Task: estimate the r2SCAN+rVV10 result for GeH4 (space group Cmcm).
Answer: calculated VBM–CBM gap 0.00 eV

Task: estimate the DFT-PBEsol result for TiVNbN3 (space group P3m1).
Answer: calculated VBM–CBM gap 0.00 eV

Q: What does DFT-PBEsol give for SrPdBr6 (space group R-3) (+1% [1-100] uniaxial strain)?
A: The strain energy is 0.107 meV atom⁻¹ and the σ (uniaxial, tension positive) is 0.148 GPa.

Q: What does DFT-PBEsol give for PtCoO2 (space group R-3m) (-3% uniaxial strain along [1-100], other dimensions held)?
A: The DOS near E_F (about ±0.2 eV) is 0.182 states/eV per atom, the average band velocity magnitude at E_F is 6.147 10⁵ m/s, the strain energy is 11.34 meV atom⁻¹ and the σ (uniaxial, tension positive) is -12.52 GPa.

Q: What does rigid-ion Morse (force field) give for Mg2ZrTiO6 (space group P4/mmm)?
A: The atomic volume is 12.7 Å^3/atom.

Task: estimate the hybrid DFT (HSE06) result for ZrW2TaSi4 (space group C2/m).
Answer: calculated VBM–CBM gap 0.00 eV

Task: estimate the DFT (r2SCAN) result for Al3Sb2As (space group Cmcm) (-1.2% [001] uniaxial strain).
Answer: DOS near E_F (about ±0.4 eV) 0.277 states/eV per atom, strain energy 0.950 meV atom⁻¹ and σ (uniaxial, tension positive) -1.250 GPa

Task: estimate the DFT (r2SCAN) result for Mo5V3 (space group Cmmm).
Answer: DOS near E_F (about ±0.2 eV) 0.512 states/eV per atom

Task: estimate the DFT-PBEsol result for Hf4VCN4 (space group I4mm).
Answer: atomic volume 11.1 Å^3/atom

Q: What does rev-vdW-DF2 give for Mo3WO12 (space group Cm)?
A: The formation enthalpy is -2.11 eV per atom.

Q: What does PET-OMAD-S+D3(BJ) (machine-learned potential) give for C14H8O2 (space group P21/c)?
A: The shear modulus (VRH average) is 3.70 GPa, the polycrystalline Young's modulus (Hill) is 9.97 GPa and the isotropic Poisson ratio (VRH) is 0.348.

Task: estimate the BEEF-vdW result for Ni3CuIn2 (space group P3m1) (with the lattice vectors of Au3CuIn2) (remark: doubtful: a control may not isolate what it is meant to, or may not be quite as described).
Answer: net spin moment 0.04 μB/atom

Q: What does hybrid DFT (HSE06) give for Li2ThN2 (space group P-3m1)?
A: The atomic volume is 12.8 Å^3/atom.
Experimentally, Li2ThN2 (P-3) has a volume of 13.11 Å³/atom (diffraction).

Task: estimate the DD-r2SCANH result for SrO (space group P6_3/mmc) (biaxial ε_∥ = +1%, (11-20) plane).
Answer: calculated VBM–CBM gap 5.55 eV
Measurements on unstrained SrO (Fm-3m) find a band gap of 5.7 eV.

Q: What does RPA@r2SCAN give for ScGaInAlN4 (space group Pm)?
A: The formation enthalpy is -0.95 eV per atom.

Task: estimate the MACE-MPA-0 (machine-learned potential) result for MgZrSi2O7 (space group C2) (remark: without LO-TO splitting).
Answer: highest Γ-point phonon frequency 1100 cm^-1

Task: estimate the DSH result for Cl (space group Cmce) (+2.25% [100] uniaxial strain).
Answer: calculated direct gap E_g,dir 6.530 eV

Q: What does r2SCAN+rVV10 give for Ti2ReS3Se3 (space group Cm)?
A: The Ti-site bond length averaged over the 6 nearest neighbours is 2.475 angstrom.

Q: What does DFT (r2SCAN) give for ZrTiIr (space group Imma) (biaxial ε_∥ = -1%, (001) plane)?
A: The cell length a is 5.325 angstrom, the unit-cell edge length b is 5.459 angstrom, the c lattice constant is 7.164 angstrom, the density ρ is 10.57 g/cc, the mean nearest-neighbour (NN) spacing is 2.735 angstrom and the shortest Ir–neighbor distance in the first coordination shell is 2.616 angstrom.

Task: estimate the HSE06+D3 result for C16H11ITe (space group P1).
Answer: atomic volume 12.5 Å^3/atom

Task: estimate the DFT-PBEsol result for CsZn4P3 (space group R-3m).
Answer: incompressibility 56 GPa

Task: estimate the PBEsol+DMFT result for BaSrRu2O6 (space group Imm2) (+1.5% [001] uniaxial strain).
Answer: maximum long-time d-shell magnetic moment in the paramagnetic phase 1.166 μ_B, largest instantaneous d-shell magnetic moment 1.834 μ_B and mass enhancement m*/m 2.441

Q: What does DFT-PBEsol give for RbNa2AgO2 (space group I4/mmm) (remark: doubtful)?
A: The directionally averaged hole effective mass (harmonic mean) is 2.146 mₑ.

Q: What does hybrid DFT (HSE06) give for TaV3Co4Ge4 (space group Pm)?
A: The DOS near E_F (about ±0.4 eV) is 0.313 states/eV per atom.